According to PBEsol, Sc4CSb2 (#139) has an elastic stiffness coefficient c33 of 193.6 GPa, an elastic stiffness coefficient c44 of 22.60 GPa, an isotropic Poisson ratio (VRH) of 0.280, an isotropic aggregate V_P of 5.339 km s⁻¹, a polycrystalline shear wave velocity of 2.953 km s⁻¹ and a Debye temperature (elastic) of 359.2 K.

At the vdW-DF level, MnFe2Pd2Ni7 (Pmm2) (+3% biaxial strain in the (001) plane) shows an average DOS within approximately ±0.4 eV of the Fermi level of 0.833 states/eV per atom, a spin polarization near the Fermi level of -47.91 % and a maximum local spin moment of 3.503 μ_B.

According to LDA, CuInGaTe4 (#16) has a computed electronic band gap of 0.00 eV.

At the r2SCAN level, Mg2PN3 (#36) shows a computed electronic band gap of 4.36 eV. As measured, it has a band gap of 5.0 eV (powder, diffuse reflectance).

According to r2SCAN, NpCuPO (#129) has a net magnetic moment μ of 0.77 Bohr magnetons per atom.

According to revTPSS, MgPtGa (#107) has a reflectance at 589 nm of 51.40 %, a real refractive index (589 nm) of 3.447, a 589 nm extinction coefficient of 2.931, a real refractive index (193 nm) of 1.402 and a 193 nm extinction coefficient of 2.178.

At the PBEsol+SOC level, Ta3Ti3Ir2 (#155) (cell parameters taken from Zr3Ti3Ir2) shows a computed electronic band gap of 0.00 eV.

At the MACE-MPA-0 (machine-learned potential) level, MgHg3S2Se2 (#160) shows an atomic volume of 28.0 Å³ per atom.

According to r2SCAN, AgAuZnSiS4 (#82) (biaxially strained by -1% in the (001) plane) has an electron effective mass m* of 0.20 m₀.

At the PBEsol level, Ca2MgAuN (#123) shows a bulk modulus B of 67 GPa.

According to PBEsol+DMFT, PtV2Te6 (C2/m) has a maximum dynamically screened moment of a d shell in the paramagnetic state of 0.918 μ_B, a max. instantaneous d moment of 2.094 μ_B and a quasiparticle mass renormalisation of 1.806.

At the PBEsol level, Cu2HgSiSeTe3 (#8) shows a ΔE_f of -0.14 eV per atom.

According to LDA, HfZr2SiC4 (#156) has a computed minimum direct energy gap of 0.875 eV.

According to r2SCAN, AlGa2 (#139) (cell parameters taken from InGa2) has a computed electronic band gap of 0.00 eV.

At the PBEsol level, Hf4Fe4Au2Rh2AlIn3 (#42) (remark: doubtful) shows a net magnetic moment μ of 0.03 Bohr magnetons per atom.

At the GW (G₀W₀@PBEsol) level, ZnGeP2 (Aem2) shows a computed electronic band gap of 0.78 eV. In experiments on ZnGeP2 (chalcopyrite, I-42d), the band gap is 2.1 eV.

According to r2SCAN, Ba7Sc3N2 (#139) has an average DOS within approximately ±0.4 eV of the Fermi level of 1.501 states/eV per atom.

At the PBEsol+DMFT level, Sc2FeC2 (#12) shows a maximum dynamically screened moment of a d shell in the paramagnetic state of 0.680 μ_B, a max. instantaneous d moment of 1.860 μ_B and a quasiparticle mass renormalisation of 1.768.

At the PBEsol level, GeSnS2Te2 (#164) shows a reflectance at 589 nm of 43.92 %, a real refractive index (589 nm) of 2.607, a 589 nm extinction coefficient of 2.364, a real refractive index (193 nm) of 1.146 and a 193 nm extinction coefficient of 2.246.

At the sX-LDA level, K2CdSiTe4 (#42) (remark: doubtful: it includes the strain energy of another functional's geometry) shows an energy per atom referenced to the I-42m-ordered phase with 100% unlike pairs of 30.76 meV per atom.

At the HSE06 level, Ca3IrO6 (Fm-3m) (remark: doubtful) shows a computed electronic band gap of 1.30 eV.

At the r²SCAN+D3(BJ) level, HfZr3Se6Te2 (#156) (1.5 GPa) shows an atomic volume of 25.6 Å³ per atom.

According to r2SCAN, MoCoGe (#62) has an atomic volume of 13.2 Å³ per atom.

According to PET-MAD-S 1.6+D3(BJ) (machine-learned potential), CaPbF6 (R-3) (remark: without LO-TO splitting) has a highest-frequency Γ mode without LO–TO splitting of 535 cm-1.

At the r2SCAN level, IrCu (#221) shows an average DOS within approximately ±0.2 eV of the Fermi level of 0.804 states/eV per atom, an average Fermi velocity of 4.898 10⁵ m/s, a spin polarization near the Fermi level of -21.61 % and a maximum local spin moment of 0.734 μ_B.

According to r²SCAN+rVV10, MoPt2S6 (#12) has a density of 6.567 g/cm3, a mean nearest-neighbour distance of 2.399 Å, a lattice parameter along the a axis of 18.51 Å, a b-axis lattice constant of 3.482 Å, a unit-cell edge length c of 5.324 Å and a conventional unit-cell parameter β of 90.11 deg.

At the PBEsol level, Cd2GeSe4 (#40) (remark: doubtful: it relaxed to a cell whose proportions differ from the given one's by over 8%) shows a ΔE_f of -0.33 eV per atom.

At the HSE06+D3 level, CdSbO2F (#11) (+2% [010] uniaxial strain, lateral dimensions fixed) shows a computed electronic band gap of 3.10 eV.

At the PBEsol level, NpAu2Ge2 (#139) (uniaxially strained by +0.75% along [100]) (remark: not the ground state; doubtful) shows an average DOS within approximately ±0.2 eV of the Fermi level of 1.767 states/eV per atom.

At the r2SCAN level, MnRuCoGa (#160) (remark: doubtful) shows an average DOS within approximately ±0.4 eV of the Fermi level of 0.546 states/eV per atom and a maximum local spin moment of 3.372 μ_B.

At the PBEsol level, Rh4Co5 (#139) shows a ΔE_f of 0.07 eV per atom.

At the LDA level, V2Sn3S6Se4 (P3m1) (+3% uniaxial strain along [11-20]) shows a net magnetic moment μ of 0.14 Bohr magnetons per atom.